KF·2H2O (Pmc21), (110) surface, ending in H over 2 O, from the bulk band edges | HSE06 | valence band maximum below the vacuum level: 7.6 eV
(001)-oriented V₃CaO₈ surface (C2/m, No. 12), terminated by half a plane of Ca, with O beneath, from the bulk band edges | r2SCAN+U | valence band maximum below the vacuum level: 5.2 eV
(100)-oriented nickel metasilicate surface (C2/c, No. 15), terminated by half a plane of Ni, with 2 O beneath, from the bulk band edges | r2SCAN+U | valence band maximum below the vacuum level: 5.7 eV
(100)-oriented thorium diselenide surface (Pnma, No. 62), Se-terminated, with Se beneath, from the bulk band edges | r2SCAN+rVV10 | valence band maximum below the vacuum level: 6.3 eV
(11-1)-oriented gadolinium niobate surface (C2/c, No. 15), O-terminated, with Gd beneath, from the bulk band edges | HSE06 | valence band maximum below the vacuum level: 6.5 eV
(101)-oriented GaInCu₂S₄ surface (I-4, No. 82), S-terminated, with Ga beneath, from the bulk band edges | r2SCAN | valence band maximum below the vacuum level: 5.4 eV
HoHSe (P-6m2), (11-22) surface, ending in half a plane of HoHSe over HoHSe, from the bulk band edges | r2SCAN (remark: 4f levels left out) | valence band maximum below the vacuum level: 4.6 eV
(10-10)-oriented Ni₃Zn₂O₈ surface (P6₃mc, No. 186), terminated by half a plane of O, with O beneath, from the bulk band edges | r2SCAN+U | valence band maximum below the vacuum level: 7.1 eV
(010)-oriented BaMnPO₄F₂ surface (P2₁/c, No. 14), O-terminated, with Ba beneath, from the bulk band edges | HSE06 | valence band maximum below the vacuum level: 6.1 eV
NbVO5 (P4/nmm), (101) surface, ending in O over O and O, from the bulk band edges | HSE06 | valence band maximum below the vacuum level: 9.5 eV
(110)-oriented Hg₂MgTe₃ surface (Cmc2₁, No. 36), MgHgTe₂-terminated, with MgHgTe₂ beneath, from the bulk band edges | HSE06 | valence band maximum below the vacuum level: 5.6 eV
(011)-oriented lithium thiocyanate surface (Pnma, No. 62), S-terminated, with Li beneath, from the bulk band edges | r2SCAN | valence band maximum below the vacuum level: 6.1 eV
(101)-oriented SnGa₂Te surface (I-42d, No. 122), terminated by half a plane of Ga, with Te beneath, from the bulk band edges | HSE06 | valence band maximum below the vacuum level: 4.7 eV
(010)-oriented Al₂MnSe₂S₂ surface (C2, No. 5), terminated by half a plane of Al, with 2 S beneath, from the bulk band edges | r2SCAN | valence band maximum below the vacuum level: 7.5 eV
(001)-oriented SrCaO₄ surface (C2/m, No. 12), O-terminated, with Ca beneath, from the bulk band edges | r2SCAN | valence band maximum below the vacuum level: 4.2 eV
BaHfN2 (P4/nmm), (100) surface, ending in BaHfN2 over BaHfN2, from the bulk band edges | r2SCAN | valence band maximum below the vacuum level: 2.9 eV
(110)-oriented GaBe₂CuSe₄ surface (I-42m, No. 121), CuGaSe₂-terminated, with Be₂Se₂ beneath, from the bulk band edges | r2SCAN | valence band maximum below the vacuum level: 5.3 eV
SrAg2MnV2O8 (C2/c), (001) surface, ending in half a plane of SrO2 over V, from the bulk band edges | HSE06 | valence band maximum below the vacuum level: 5.2 eV
(21-30)-oriented wurtzite cadmium selenide surface, CdSe-terminated, with CdSe beneath, from the bulk band edges | r2SCAN+rVV10 | valence band maximum below the vacuum level: 6.0 eV; vs experiment: CdSe (P63mc): ionisation energy 6.6 eV (photoemission threshold)
(110)-oriented SnMg₂SiAs₄ surface (I-4, No. 82), As-terminated, with MgSn beneath, from the bulk band edges | r2SCAN+rVV10 | valence band maximum below the vacuum level: 5.4 eV
(13-44)-oriented LiSbS₂ surface (R-3, No. 148), terminated by 0.333333 Li (out of LiSbS₂), with Li₀.₆₆₆₆₆₇SbS₂ (out of LiSbS₂) and LiSbS₂ beneath, from the bulk band edges | r2SCAN | valence band maximum below the vacuum level: 5.3 eV
Ca2TiO4 (Pnma), (110) surface, ending in 2 O over TiO, from the bulk band edges | HSE06 | valence band maximum below the vacuum level: 7.9 eV
(111)-oriented Os₂La₃O₁₀ surface (C2/m, No. 12), terminated by half a plane of O, with O, O, La, OsO, O and O beneath, from the bulk band edges | r2SCAN | valence band maximum below the vacuum level: 5.2 eV
(11-20)-oriented Bi₆SeO₁₂ surface (R-3, No. 148), Bi-terminated, with O and BiO beneath, from the bulk band edges | r2SCAN | valence band maximum below the vacuum level: 4.9 eV
(001)-oriented strontium metaphosphate surface (P2₁/c, No. 14), Sr-terminated, with O beneath, from the bulk band edges | HSE06 | valence band maximum below the vacuum level: 6.6 eV
PbZrO3 (Pbam), (001) surface, ending in Pb2O2 over 2 O, from the bulk band edges | r2SCAN | valence band maximum below the vacuum level: 4.8 eV
(11-3)-oriented FeCuY₂O₆ surface (P2₁/c, No. 14), O-terminated, with 3 O beneath, from the bulk band edges | HSE06 | valence band maximum below the vacuum level: 6.6 eV
(100)-oriented V₃AgO₈ surface (P2₁/m, No. 11), O-terminated, with O and VO beneath, from the bulk band edges | r2SCAN | valence band maximum below the vacuum level: 7.1 eV
(010)-oriented Al(OH)₂Br·2H₂O surface (C2/c, No. 15), terminated by 2 H, with 2 O beneath, from the bulk band edges | r2SCAN+rVV10 | valence band maximum below the vacuum level: 7.0 eV
(100)-oriented PdSe₂O₅ surface (C2/c, No. 15), Se-terminated, with 2 O beneath, from the bulk band edges | HSE06 | valence band maximum below the vacuum level: 6.5 eV
Zr2Ni2InSb (I-42d), (001) surface, ending in 2 Ni over Zr2InSb, from the bulk band edges | HSE06 | valence band maximum below the vacuum level: 4.4 eV
(100)-oriented α-Al₂Ca₃N₄ surface, Ca-terminated, with N beneath, from the bulk band edges | HSE06 | valence band maximum below the vacuum level: 4.2 eV